zinc-blende cuprous bromide, at the r2SCAN geometry | HSE06 | calculated lowest direct bandgap: 2.20 eV [experiment: band gap 2.98 eV (zincblende)]
Magnéli phase tetratitanium heptoxide, using the r2SCAN+U-optimized structure | B3LYP | calculated lowest direct bandgap: 1.53 eV
Na₆OS₈Si₃ (P2₁/c), at the r2SCAN geometry | DD-r²SCANH | calculated lowest direct bandgap: 5.99 eV
SrO2 (I4/mmm) | r²SCAN0 | calculated lowest direct bandgap: 5.63 eV
CuAlTe2 (I-42d), on the r2SCAN+rVV10 structure | LAK | calculated lowest direct bandgap: 1.90 eV [experiment: band gap 2.06 eV (chalcopyrite, 300 K)]
ZnAl2O4 spinel (Fd-3m), on the r2SCAN structure | G0W0 from r²SCAN, plus r²SCAN's shift by spin-orbit coupling | calculated lowest direct bandgap: 7.22 eV
cotunnite-type SrH2 (Pnma) | HSE06 | calculated lowest direct bandgap: 4.92 eV
spinel ZFO (Fd-3m) | r²SCAN0 | calculated lowest direct bandgap: 4.24 eV [experiment: smallest direct gap 2.3 eV (spinel, optical)]
thallic oxide (Tl₂O₃) (Ia-3), at the r2SCAN geometry | HSE06 | calculated lowest direct bandgap: 0.22 eV [experiment: band gap 1.6 eV (avicennite)]
hashemite (barium chromate), at the r2SCAN geometry | B3LYP | calculated lowest direct bandgap: 4.72 eV [experiment: band gap 2.63 eV]
Bi4GeTe7 (P-3m1), on the r2SCAN+rVV10 structure | G0W0 from r²SCAN | calculated lowest direct bandgap: 1.01 eV [experiment: band gap 0.22 eV (0 K)]
BN (F-43m) | r²SCAN+rVV10 | calculated lowest direct bandgap: 9.59 eV [experiment: BN (hexagonal (h-BN), P63/mmc): smallest direct gap 6.4 eV (film, 300 K, photocurrent spectroscopy)]
Mn3Al2Si3O12 (Ia-3d) | B3LYP | calculated lowest direct bandgap: 5.57 eV
cesium tetrachlorocuprate(II) (Cs₂CuCl₄) (Pnma) | PBE0 | calculated lowest direct bandgap: 3.47 eV
Ga₄GePb₄S₁₂ (P-42₁c) | HSE06 | calculated lowest direct bandgap: 3.35 eV [experiment: band gap 2.28 eV (optical absorption edge)]
wurtz-kesterite Li₂Se₄SnZn, at the r2SCAN geometry | B3LYP | calculated lowest direct bandgap: 2.86 eV [experiment: band gap 2.0 eV (powder, diffuse reflectance)]
CaTaO2N (Pmc21) | r²SCANh | calculated lowest direct bandgap: 2.73 eV [experiment: CaTaO2N (perovskite, Pnma): band gap 2.4 eV]
AsBrHg₃S₄ (P6₃mc) | revPBE (remark: it relaxed far from the starting structure) | calculated lowest direct bandgap: 1.93 eV
inverse spinel magnesium ferrite (Imma), using the r2SCAN+U-optimized structure | G0W0 from r²SCAN+U | calculated lowest direct bandgap: 3.58 eV
tantalum trichloride (TaCl₃) (C2/m) | rVV10 | calculated lowest direct bandgap: 0.31 eV
Ba₂In₂Se₅ (Pbca), after r2SCAN+rVV10 structural relaxation | G0W0 from r²SCAN | calculated lowest direct bandgap: 2.83 eV
Pr2Te4O11 (C2/c) | HSEsol (remark: 4f levels left out) | calculated lowest direct bandgap: 4.79 eV
magnesium bromide (MgBr₂) (P-3m1) | r²SCAN0 | calculated lowest direct bandgap: 6.90 eV [experiment: band gap 8.2 eV]
Se₅SnSr₂ (P2₁2₁2) | HSE06 | calculated lowest direct bandgap: 1.92 eV